First-principles data

r²SCAN+rVV10 predicts that PtRb₂Te (Cmcm, no. 63) has a volume of 33.7 Å³ per atom.
r²SCAN+D4 gives GeTe (Pnma) a volume of 28.7 Å³ per atom. In the lab, GeTe (Fm-3m) shows a volume of 27.27 Å³/atom (diffraction).
r²SCAN+D4 gives HClO (I-4) a volume of 20.5 Å³ per atom.
DFT-r2SCAN gives RhAlS₃ (R3c, no. 161) a volume of 16.8 Å³ per atom.
DFT-HSE06 predicts that Al₂SrC₂ (P3̄m1, no. 164) has a volume of 14.0 Å³ per atom.
r²SCAN+U predicts that Ac₂MnGeO₆ (Fm3̄m, no. 225) has a volume of 12.7 Å³ per atom.
r²SCAN+rVV10 gives IrTeBr (P4₂/mmc, no. 131) a volume of 26.6 Å³ per atom.
r²SCAN+rVV10 gives V₂SeBr₂ (P3̄m1, no. 164) a volume of 22.6 Å³ per atom.
r²SCAN+D4 gives dichlorohexasulfane (C2, no. 5) a volume of 28.4 Å³ per atom.
DFT-r2SCAN predicts that FeWP₂ (P2₁/m, no. 11) (NSP calculation) has a volume of 13.1 Å³ per atom.
r²SCAN+rVV10 gives CrBa₃SbO₃ (P6₃/m, no. 176) a volume of 23.7 Å³ per atom.
r²SCAN+rVV10 gives NH₄FeCl₃ (Cm, no. 8) a volume of 13.6 Å³ per atom.